DFT-LDA gives ordered VSe₁.₅Te₀.₅ (space group Pmn2₁) (remark: doubtful: it includes the strain energy of another functional's geometry) a ΔH_f of -0.63 eV per atom.
rev-vdW-DF2 gives Mg₄GeSiO₈ (space group P3m1) (+1.6% uniaxial strain along [0001]) a harmonic average of the effective mass of holes over crystal directions of 2.897 m₀.
r2SCAN meta-GGA predicts that Pb2ScNbO6 (space group Amm2) has a ΔH_f of -2.52 eV per atom.
GGA-PBE predicts that a freestanding sheet of Mo₃Se₅S has an a of 5.705 Å, an average nearest-neighbour interatomic distance of 2.483 Å and a geometric thickness (center to center of the outermost atoms) of 3.390 Å.
As measured, Pd2Si (P-62m) has a volume of 13.94 Å³/atom (diffraction). GGA-PBE predicts that Pd₂Si (palladium silicide) (space group Fm3̄m) has a cell volume per atom of 15.7 Å3/atom.
PET-OMat-S (machine-learned potential) predicts that gamma-iron orthosilicate (-3% biaxial strain in the (001) plane) has an E_strained − E_unstrained of 17.18 meV/atom and a mean biaxial stress (tension positive) of -9.777 GPa.
GGA-PBE predicts that a sheet of MoSeTe (+1.5% uniaxial strain in its plane, at right angles to a shortest lattice vector, other dimensions held) has a theoretical bandgap energy of 1.21 eV.
GFN1-xTB (tight binding) gives Ga₄As₃Bi (space group Pmm2) (at 6 GPa) a cell volume per atom of 24.6 Å3/atom.
GGA-PBE predicts that ordered Ga₁.₅Al₀.₅O₃ (space group Cm) (+2% biaxial strain in the (001) plane) has an electron band mass of 0.25 m₀.
GGA-PBEsol predicts that a freestanding sheet of GeS (germanium monosulfide) has an electron affinity χ of 3.34 eV.
GGA-PBEsol gives the lithium iron cobalt oxide Li₂FeCoO₄ (space group R3̄m) (remark: doubtful: the cells may be in different spin or electronic states, so their differences needn't come from the stated change) a net spin moment of 0.12 Bohr magnetons per atom.
DFT-LDA predicts that Ba2CdTeS6 (space group I4/m) (at 4.5 GPa) has a density of electronic states g(E) within roughly 0.2 eV on either side of the Fermi level of 0.232 states/eV per atom.
LAK predicts that Mg5Se2Te3 (space group I-4m2) has a cell volume per atom of 31.2 Å3/atom.
GGA-PBEsol gives ordered Ge₀.₅Si₀.₅O₂ (space group Cmmm) (+1% uniaxial strain along [001]) an a of 6.061 Å, a b-axis lattice constant of 6.124 Å, a unit-cell edge length c of 2.823 Å, a ρ of 5.221 g/cm³, an average nearest-neighbour interatomic distance of 1.816 Å and a d_min(O–first shell) of 1.799 Å.
GGA-PBE gives CaTiMoO6 (space group P312) (-1% uniaxial strain along [0001]) an E_strained − E_unstrained of 0.354 meV/atom and a uniaxial stress (tension positive) of -0.870 GPa.
MACE-MPA-0 (machine-learned potential) gives the gallium carbide Ga₄C (space group R3̄m) an elastic constant C44 of 17.40 GPa, a Poisson's ratio (Hill) of 0.319, an isotropic aggregate V_P of 3.523 km/s, a transverse acoustic velocity v_T in polycrystalline form of 1.815 km/s and an elastic Debye temperature θ_D of 225.1 K.
r2SCAN+D3(BJ) gives Bi₂As₄SeTe₈ (space group Cm) (on the lattice of Bi2Sb4SeTe8) a theoretical bandgap energy of 0.46 eV.
SCAN predicts that Ga₅Al₂PAs₆ (space group R3m) (remark: doubtful: it includes the strain energy of another functional's geometry) has a ΔH_f of -0.45 eV per atom.
r2SCAN+rVV10 predicts that MgZn5Se3Te3 (space group P3m1) (on the lattice of CdZn5Se3Te3) has a theoretical bandgap energy of 1.14 eV.
In the lab, NaSbTe2 (alloy, Fm-3m) shows a band gap of 0.47 eV. GGA-PBE gives NaSbTe₂ (space group R3̄m) a theoretical bandgap energy of 0.72 eV.
GGA-PBEsol predicts that ordered Rb₀.₅Li₀.₅F (space group C2/c) (+2.4% uniaxial strain along [100], other dimensions held) has an average nearest-neighbour interatomic distance of 2.083 Å, a d_min(Li–first shell) of 1.828 Å and a longest Li–neighbour distance in the first coordination sphere of 1.885 Å.
GGA-PBE predicts that the vanadium osmium germanide V₆OsGe (space group Pm3̄) (+3% uniaxial strain along [110]) has a cell volume per atom of 13.8 Å3/atom.
PW91 predicts that a sheet of GeSe2 (on the lattice of HfSe2) has an IP of 5.95 eV.
Experiment gives unstrained KF (Fm-3m) an electronic permittivity of 1.85 (square of refractive index). Experiment gives unstrained KF (cubic, Fm-3m) a refractive index of 1.352. PBE+D3(BJ) gives rock-salt potassium fluoride (-2% uniaxial strain along [001]) a lowest zone-centre optic mode frequency (negative when imaginary) of 175.8 cm^-1, an ε_∞ (isotropic average) of 1.994, a zero-frequency electronic refractive index (directional average) of 1.412 and a birefringence Δn (n_e − n_o) of 0.004.
rev-vdW-DF2 predicts that InAlB2N4 (space group P3m1) (on the lattice of GaAlB2N4) has an average nearest-neighbour interatomic distance of 1.708 Å and an average In-site bond length (3 nearest neighbors) of 1.999 Å.
PET-OMat-S (machine-learned potential) predicts that the lithium magnesium lead germanide Li₂MgPbGe₂ (space group R3m) has a lowest zone-centre optic mode frequency (negative when imaginary) of 46.41 cm^-1.
LAK predicts that Al4P3Sb (space group Cm) has a cell volume per atom of 22.9 Å3/atom.
MACE-MPA-0 (machine-learned potential) predicts that In3Ga2AsSb4 (space group R3m) has a cell volume per atom of 32.5 Å3/atom.
PET-OMat-S (machine-learned potential) predicts that the rhodium germanide Rh₃Ge (space group Pm3̄m) (on the lattice of Pd3Ge) has a Hill shear modulus of 62.29 GPa, a polycrystalline Young's modulus (Hill) of 164.8 GPa, an elastic constant C11 of 209.6 GPa, an elastic constant C12 of 127.9 GPa, an elastic constant C44 of 82.66 GPa and a Poisson's ratio (Hill) of 0.323.
GGA-PBEsol gives Nb2AlCN2 (space group I4mm) a ΔH_f of -0.97 eV per atom.
EAM (force field) predicts that WAg (space group Cmmm) (remark: without LO-TO splitting) has a highest Γ-point phonon frequency of 196 cm^-1.
GGA-PBE predicts that the indium gallium aluminum nitride In₆GaAlN₈ (space group Pm) (-1% biaxial strain in the (001) plane) (remark: doubtful: the gap is so narrow that the bands may be crossed or inverted) has a theoretical lowest direct band-gap energy E_dir of 0.020 eV.